compound; symmetry; method; average volume per atom [Å³ per atom]; experiment
ZnBeS2; Pna21; r2SCAN+rVV10; 16.7; -
Fe4CoBi2; I4/mcm; r2SCAN; 17.3; -
FeCoNi2; P4/mmm; r2SCAN; 10.9; -
TiAl12; Im-3; r2SCAN; 16.9; -
β-Ga2O3; C2/m; HSE06; 10.5; volume = 10.44 Å³/atom (273 K, diffraction)
bixbyite-type Tl2O3; -; r2SCAN; 14.9; volume = 14.61 Å³/atom (diffraction)
NaLiZr4N6; P3_112; r2SCAN; 12.1; -
Sm3AlO6; Cmc21; r2SCAN+rVV10; 13.9; -